Sn<sub>2</sub>SbI (space group #187) | r2SCAN (remark: doubtful: differences from other cells or methods may come from unequal k-meshes, smearings or other settings) | elastic tensor component C<sub>44</sub> 18.18 GPa
SnGeSe<sub>2</sub>, free-standing 2D crystal | PBE | hole effective mass (harmonic mean over directions) 0.138 m_e
Co<sub>4</sub>Mn<sub>2</sub>GeSb (space group #166), -3% biaxial strain in the (0001) plane | PET-OMat-S (machine-learned potential) | average volume per atom 12.2 Å3/atom
GaSc<sub>2</sub>YN<sub>4</sub> (space group #8), on the lattice of YSc2InN4 | PBEsol | computed smallest direct gap 0.714 eV
YPtBi (yttrium platinum bismuthide) (space group #131) | SevenNet-0 (machine-learned potential) | average volume per atom 26.2 Å3/atom
PbGe<sub>3</sub> (space group #156) | PBEsol | formation energy from the elements 0.21 eV atom⁻¹
NbTa<sub>3</sub>C<sub>4</sub> (space group #2), C2/m order with 42% unlike pairs | PBE | lattice parameter a 3.168 Å | cell parameter along the b axis 5.486 Å | cell length c 5.488 Å | crystal density 12.63 g/cm³ | avg. NN distance r<sub>NN</sub> 2.235 Å
HfGeO4 (space group I41md) | PBE | computed band gap 1.81 eV
AlGaMnS<sub>4</sub>, free-standing 2D crystal, +4.5% uniaxial strain in its plane, at right angles to a shortest lattice vector | PBEsol | electronic density of states near the Fermi level (within about 0.2 eV) 0.240 states/eV per atom | electron spin polarization in an energy window around E<sub>F</sub> 20.01 % | highest spin magnetic moment among all atomic sites 3.984 Bohr magnetons
VWSe<sub>4</sub> (space group #187), on the lattice of WVS4 | LDA | total magnetic moment per atom 0.00 μ_B/atom
γ'-MoC (space group P63/mmc), on the lattice of MoN | PBEsol | electronic density of states near the Fermi level (within about 0.2 eV) 0.323 states/eV per atom
Al<sub>7</sub>Cu<sub>3</sub>Co<sub>4</sub> (space group #156) | r2SCAN | electronic density of states near the Fermi level (within about 0.4 eV) 0.432 states/eV per atom | electron spin polarization in an energy window around E<sub>F</sub> -28.16 % | highest spin magnetic moment among all atomic sites 1.532 Bohr magnetons
MnBi (manganese bismuth) (space group #194) | AM05 | total magnetic moment per atom 1.69 μ_B/atom; vs measured: net moment = 2.05 μB/atom (at 5 K, by magnetometry, on a single crystal)
VTi<sub>2</sub>HfO<sub>8</sub> (space group #8) | LDA+U | total magnetic moment per atom 0.08 μ_B/atom
rhombohedral bismuth, at 3 GPa | PBE (remark: doubtful) | bulk resistivity × MFP, c direction 121.6 10⁻¹⁶ Ω m²
ZnCd<sub>2</sub>S<sub>3</sub> (space group #5), +2% biaxial strain in the (001) plane, other dimensions held | HSE06@PBE | computed smallest direct gap 2.198 eV
NbTaSi<sub>4</sub> (space group #3), +1.12% shear strain between [001] and [100] | PBEsol | electronic density of states near the Fermi level (within about 0.4 eV) 0.306 states/eV per atom | strain energy per atom 0.817 meV per atom | tangential stress 1.614 GPa
Hf2Cd (space group I4/mmm) | RPBE (remark: without LO-TO splitting) | highest-frequency Γ mode without LO–TO splitting 144 cm^-1
MoZrTa<sub>2</sub>C<sub>2</sub> (space group #156) | r2SCAN | formation energy from the elements -0.55 eV atom⁻¹
NaRbO (space group #129) | MACE-MPA-0 (machine-learned potential) | formation energy from the elements -0.88 eV atom⁻¹
Al<sub>2</sub>Ga<sub>2</sub>Pd<sub>15</sub>V (space group #123) | PBE | total magnetic moment per atom 0.00 μ_B/atom
SnHgSeTe (space group #46) | LDA (remark: doubtful: it includes the strain energy of another functional's geometry) | formation energy from the elements -0.09 eV atom⁻¹
Si<sub>3</sub>GeO<sub>8</sub> (space group #5) | optB88-vdW | m<sub>e</sub>* 0.67 m_e
Eu2PtAu (space group Fm-3m), +2.4% biaxial strain in the (001) plane | PBEsol | mean carrier speed at the Fermi energy 2.153 10⁵ m/s | highest spin magnetic moment among all atomic sites 6.524 Bohr magnetons | strain energy per atom 6.438 meV per atom | ⟨σ<sub>∥</sub>⟩ (tension positive) 2.194 GPa
RbLaVO4 (space group P4/nmm) | PBE+U | total magnetic moment per atom 0.00 μ_B/atom
Al<sub>2</sub>CuPt (space group #10) | PW91 | electronic density of states near the Fermi level (within about 0.2 eV) 0.324 states/eV per atom | mean carrier speed at the Fermi energy 7.364 10⁵ m/s
Al<sub>2</sub>YLuO<sub>6</sub> (space group #123), at 6 GPa | PBEsol | average volume per atom 9.7 Å3/atom
HfSe<sub>2</sub> (hafnium diselenide) (space group #164), at 2 GPa | HSE06 (remark: doubtful: the step to a band edge, which was taken from another method's bands, may not hold here) | computed band gap 0.56 eV; vs measured: HfSe2 (P-3m1) at ambient pressure: band gap = 1.1 eV
ZrWSSe<sub>3</sub> (space group #156) | PBE+D3(BJ) (remark: doubtful) | electronic density of states near the Fermi level (within about 0.2 eV) 0.185 states/eV per atom
VTaO<sub>5</sub> (space group #31), +0.8% biaxial strain in the (010) plane | WC | average volume per atom 13.0 Å3/atom; vs measured: unstrained VTaO5 (Pnma): volume = 16.19 Å³/atom (diffraction)
CrAgKF<sub>6</sub> (space group #74) | PBE+U | formation energy from the elements -2.54 eV atom⁻¹
Pt<sub>3</sub>CoFe<sub>3</sub> (space group #8) | r2SCAN | total magnetic moment per atom 1.70 μ_B/atom